In experiments on Al0.75Ga0.25N (alloy, wurtzite, P63mc), the band gap is 5.25 eV (film, 300 K, deep-UV photoluminescence).
Task: estimate the HSE06@PBE result for GaAl3N4 [P3m1] (+1.6% uniaxial strain along [0001], other dimensions held).
Answer: computed band gap 4.5 eV

Q: What does r2SCAN meta-GGA give for A15 GaMo3 [Pm-3n] (external pressure of 4.5 GPa)?
A: The density of states within about 0.2 eV of the Fermi level is 0.431 states/eV per atom.

Q: What does DFT (PBEsol) give for CoFePd [I4mm]?
A: The magnetic moment is 1.6 μB/atom.

Q: What does DFT-LDA give for As2K2Ni [Cmcm] (remark: doubtful: the gap is so narrow that the bands may be crossed or inverted)?
A: The computed smallest direct gap is 0.049 eV.

Q: What does DFT (PBEsol) give for As4CsNdNi4 [C2/m]?
A: The mean distance from the Nd site to its 8 nearest neighbours is 3.226 Å.

Q: What does MACE-MPA-0 (machine-learned potential) give for CdO3Se [Pnma] ([010]–[100] shear strain: +3.38%)?
A: The energy relative to the unstrained cell is 0.760 meV/atom and the shear stress is 0.507 GPa.

Task: estimate the r2SCAN meta-GGA result for BiFeLaO6Sc [R3] (-0.75% axial strain in the [0001] direction) (remark: not the ground state).
Answer: largest spin moment on one atom 3.858 μB, energy relative to the unstrained cell 0.283 meV/atom and uniaxial stress, positive in tension -0.941 GPa

Q: What does DFT-LDA give for L10 CuNi [P4/mmm] (remark: doubtful)?
A: The density of states within about 0.2 eV of the Fermi level is 1.134 states/eV per atom.

Q: What does r2SCAN meta-GGA give for HgI4Na2 [I-4]?
A: The electron effective mass is 0.55 m_e.

Q: What does DFT-LDA give for Ag2AlCo [R-3m]?
A: The magnetic moment is 0.4 μB/atom.

Q: What does DFT-LDA give for Hg8S3Se3Te2 [P3m1]?
A: The lowest optical phonon at the zone centre (negative if imaginary) is 11.36 cm⁻¹.

Task: estimate the PET-OMat-S (machine-learned potential) result for Cr4MgO8 [F-43m].
Answer: volume 12 Å³/atom

Task: estimate the DFT (PBE) result for Al2CoTi [P4/mmm].
Answer: volume 14 Å³/atom

Q: What does DFT (PBE) give for BSb [P63mc]?
A: The formation energy is 0.4 eV/atom.

Q: What does DFT (PBE) give for CCo3Li [Pm-3m]?
A: The elastic constant C12 is 78.81 GPa, the elastic constant C44 is 63.89 GPa, the Poisson's ratio (Hill average) is 0.284, the longitudinal speed of sound in a polycrystal is 6.973 km/s, the transverse speed of sound in a polycrystal is 3.828 km/s and the elastic Debye temperature is 583.8 K.

Task: estimate the rev-vdW-DF2 result for 1T-PtSe2 [P-3m1] ((0001) in-plane biaxial strain of -4.5%) (remark: doubtful: it relaxed to a cell whose proportions differ from the given one's by over 8%).
Answer: energy relative to the unstrained cell 43.81 meV/atom and mean in-plane stress, positive in tension -6.954 GPa